Calculated properties

orthorhombic FeLiNi2O4 [Imma] by r²SCAN+U -> mean atomic volume 9.0 Å^3/atom
monoclinic tantalum(IV) telluride [C2/m] by r²SCAN+rVV10 -> mean atomic volume 26.7 Å^3/atom; vs expt.: volume = 26.32 Å³/atom (diffraction)
orthorhombic Li2MgS4Si [Pnma] by r2SCAN -> mean atomic volume 18.0 Å^3/atom
Nb3Te4 [P63/m] by r²SCAN+rVV10 -> mean atomic volume 26.0 Å^3/atom; vs expt.: volume = 25.69 Å³/atom (diffraction)
monoclinic Be2Cs2O3 [P2_1/c] by r²SCAN+rVV10 -> mean atomic volume 19.9 Å^3/atom
gamma-molybdenum monocarbide by r2SCAN -> mean atomic volume 10.3 Å^3/atom
monoclinic Li3NiO5U [Cm] by r2SCAN -> mean atomic volume 10.1 Å^3/atom
Na2LiPO4 [I-42m] by r²SCAN+rVV10 -> mean atomic volume 12.0 Å^3/atom